* TiO2-II (Pbcn), -0.8% axial strain in the [001] direction: Buckingham (force field) atomic volume 10 Å³ per atom [experiment: unstrained TiO2 (P42/mnm): volume 10.41 Å³/atom (diffraction)]
* rutile HfO2, P = 3 GPa: WC atomic volume 12 Å³ per atom [experiment: HfO2 (P21/c) at ambient pressure: volume 11.53 Å³/atom (diffraction)]
* V3Te4 (P6_3/m): DFT (r2SCAN) atomic volume 23 Å³ per atom [experiment: V3Te4 (C2/m): volume 22.29 Å³/atom (diffraction)]
* Sn2GePb (P3m1): PET-MAD-S 1.6 (machine-learned potential) atomic volume 34 Å³ per atom
* Nd3MnAlS7 (P6_3): DFT (PBE) atomic volume 22 Å³ per atom
* Ga3P2As (I-4m2): DFT (PBE) atomic volume 22 Å³ per atom
* GeSi5N8 (Pm): PET-OMAD-S (machine-learned potential) atomic volume 11 Å³ per atom
* Al4PAs2Sb (Pmm2): DFT (PBEsol) atomic volume 24 Å³ per atom
* Li2PbO2 (C2/c): WC atomic volume 15 Å³ per atom
* K2SnGeCl6 (Pm): PET-MAD-S 1.6 (machine-learned potential) atomic volume 30 Å³ per atom
* TiVGe4 (F222), -1.6% equibiaxial strain in (001): PET-OMAD-S (machine-learned potential) atomic volume 15 Å³ per atom
* Hf3ZrS8 (C2/m): DFT (PBE) atomic volume 22 Å³ per atom
* ScZnInO4 (R3m): PET-MAD-S 1.6 (machine-learned potential) atomic volume 13 Å³ per atom
* Sr2WTeO8 (I-4): LAK atomic volume 15 Å³ per atom
* InAlN2 (P3m1): PET-MAD-S 1.6 (machine-learned potential) atomic volume 13 Å³ per atom
* CoNiSi (Pnma): DFT (PBE) atomic volume 11 Å³ per atom